Simulation summary

Task: estimate the SevenNet-l3i5 (machine-learned potential) result for In2GaAlS6 (space group P-6m2).
Answer: atomic volume 21.5 Å3/atom

Q: What does WC give for Sn3SeTe2 (space group P-3m1) (-1.5% biaxial strain in the (0001) plane)?
A: The atomic volume is 28.9 Å3/atom.

Task: estimate the rigid-ion Morse (force field) result for A-Gd$_2$O$_3$ (+1.6% [0001] uniaxial strain).
Answer: atomic volume 15.0 Å3/atom
In experiments on unstrained Gd2O3 (Ia-3), the volume is 15.70 Å³/atom (diffraction).

Q: What does LDA give for CdSb (space group Pbca) (-0.75% biaxial strain in the (001) plane)?
A: The atomic volume is 27.3 Å3/atom.
In experiments on unstrained CdSb (Pbca), the volume is 28.46 Å³/atom (diffraction).

Task: estimate the PBEsol result for In2Ga2PSb3 (space group P3m1).
Answer: atomic volume 29.2 Å3/atom

Task: estimate the rev-vdW-DF2 result for PdSbI (space group Pca2$_1$) (ε$_{biax}$ = -3% in the (001) plane).
Answer: atomic volume 26.4 Å3/atom

Q: What does PBE give for inverse perovskite Sc$_3$InN (ε$_{biax}$ = -1% in the (001) plane)?
A: The atomic volume is 17.6 Å3/atom.
Experiment gives unstrained Sc3InN (Pm-3m) a volume of 17.60 Å³/atom (diffraction).

Task: estimate the LDA result for HfVTiO$_6$ (space group P3m1).
Answer: atomic volume 9.2 Å3/atom